First-principles data

Crystal  Symmetry  Case  Theory  Remark  Result  measured
Pd21Sn2P6  Fm-3m  -  r²SCAN  -  field gradient Vzz (Sn) 0.00 ×10²¹ V/m²; field gradient Vzz (P) 1.92 ×10²¹ V/m²; field gradient's asymmetry (P) 0.00  -
Ga3CoSc3  No. 12  -  r²SCAN  -  mean Bader basin volume (Sc) 12.3 Å³; mean Bader basin volume (Co) 17.9 Å³; mean Bader basin volume (Ga) 24.3 Å³  -
LaPt5Ga2  Immm  -  r²SCAN  -  colour CIELAB (L*) 81; colour CIELAB (a*) -1; colour CIELAB (b*) 1; colour CIELAB (C*) 1  -
FrScC2O6  No. 15  -  r2SCAN + SOC  -  r2SCAN gap with the coupling 3.97 eV  -
Sn3Ni12As  No. 123  119Sn Mössbauer spectrum  r²SCAN  -  mean isomer shift against CaSnO3 or SnO2 1.40 mm/s  -
Ba3FeRu2O9  P63mc  -  HSE  -  sizes of the largest moments within atomic spheres (Fe) 3.91 μB; sizes of the largest moments within atomic spheres (Ru) 1.47 μB; sizes of the largest moments within atomic spheres (O) 0.23 μB  -
PdTe2  No. 12  -  HSE  -  theoretical band gap with spin-orbit coupling 0.00 eV  PdTe2 (P-3m1): band gap 0 eV (a metal, no gap)
V2Sc2Ge2C  No. 139  -  r²SCAN  -  states at the Fermi level per eV per atom of its element (Sc 3d) 0.87; states at the Fermi level per eV per atom of its element (V 3d) 0.62; states at the Fermi level per eV per atom of its element (Ge 4s) 0.005; states at the Fermi level per eV per atom of its element (Ge 4p) 0.11; states at the Fermi level per eV per atom of its element (C 2p) 0.038  -
Mn2BaSi2O7  No. 15  -  r2SCAN+U  -  elastic constant (C44) 48.0 GPa; elastic constant (C55) 34.7 GPa; elastic constant (C66) 35.5 GPa; elastic constant (C15) 1.3 GPa; elastic constant (C25) -1.0 GPa; elastic constant (C35) 3.9 GPa  -
Pd2RuY4  No. 166  -  r²SCAN  metallic, and in good metals electrons carry most of the heat  bulk over shear modulus 2.30; longitudinal sound speed 4.28 km/s; transverse sound speed 2.25 km/s; mean sound speed 2.51 km/s; Debye temperature 261 K; minimum lattice thermal conductivity 0.60 W/(m K)  -
Bi3AuO7  C2221  -  r²SCAN  -  electrons per atom (filled shells, Bi 6s) 1.8; band centre from the Fermi level (filled shells, Bi 6s) -8.65 eV; electrons per atom (filled shells, Bi 6p) 1.3; band centre from the Fermi level (filled shells, Bi 6p) -4.09 eV; electrons per atom (filled shells, Au 5d) 8.3; band centre from the Fermi level (filled shells, Au 5d) -5.81 eV  -
CoAlO3  R-3  -  r2SCAN+U  -  bulk modulus 263 GPa  -
Al2NbTi3C2  No. 156  -  r²SCAN  -  volume 14.0 Å³ per atom  -
GaZnHf  No. 194  -  r²SCAN  -  interband ε2 (0.5 eV) 13; interband ε2 (0.75 eV) 17; interband ε2 (1 eV) 22; interband ε2 (1.25 eV) 24; interband ε2 (1.5 eV) 24; interband ε2 (2 eV) 19  -
ZnPt4La2Ge3  No. 115  -  r²SCAN  -  unscreened plasma energy of free electrons 3.94 eV; least unscreened plasma energy over polarisations 2.41 eV; lowest plasmon 13.15 eV; plasmonic quality −ε1/ε2 at 633 nm 0.04; sunlight absorbed by an opaque piece 43 %; daylight through a 10 nm film 35 %  -
Bi3Pd3Sr2  No. 71  -  r2SCAN+rVV10  -  absorption of a small sphere in water (400 to 700 nm) 20 μm²/μm³; absorption of a small sphere in water (700 to 1350 nm) 7.8 μm²/μm³  -